Calculated properties

compound  space group  system  method  remark  computed E_gap [eV]  experiment
ZrSeTe  P-3m1  atomically thin sheet, 1L  PBE+D2  -  0.00  -
3R-MoSSe  R3m  sheet, 2 layers  SCAN  -  0.96  MoSSe (P3m1): band gap 1.96 eV (film, 1 layer, 13 K, scanning tunnelling spectroscopy)
Al2AsSb  Pmn21  -  HSE06@PBE  -  1.53  -
MgIn2S4  Fd-3m  -  HSE06@PBE  -  2.70  -
MgSnAs2(11-20) slab  R3m  6.5 Å thick film  PBE  doubtful: the gap is so narrow that the bands may be crossed or inverted  0.08  -
ZnSiN2  R3m  -  HSE06@PBE  -  2.06  -
hexagonal diamond Si  -  -  HSE06  -  1.00  band gap 1.2 eV (4-layer polytype, optical transmission)
Pt2GeSi(100) slab  Pmn21  7.2 Å thick film  WC  -  0.00  -
Y2Sc3N5  -  (100) film, about 10 Å thick ({211} on the underlying cubic axes)  PBE  -  0.28  -
ZnSiO3  R32  -  rSCAN  -  3.59  -
zinc-blende InP  F-43m  (110) surface, 8.2 Å film  PBE+D3  -  1.35  bulk InP (zincblende, F-43m): band gap 1.34 eV (300 K, direct)
lautite (CuAsS)  -  (010) surface, 3.8 Å thick film  r2SCAN  -  0.00  -
stishovite (SiO2)  P42/mnm  (100) surface, 8.4 Å film  PBEsol  -  4.70  bulk SiO2 (P42/mnm): optical gap 8.75 eV (single crystal, 290 K, optical absorption threshold)
Ba2CaF6  P-3m1  -  HSE06@PBE  -  8.58  -
Rb2O  R-3m  (11-20) surface, 10.7 Å film  BLYP  -  0.37  -
CsCl-type LaHg(110) slab  -  13.8 Å thick film  PBE  -  0.00  -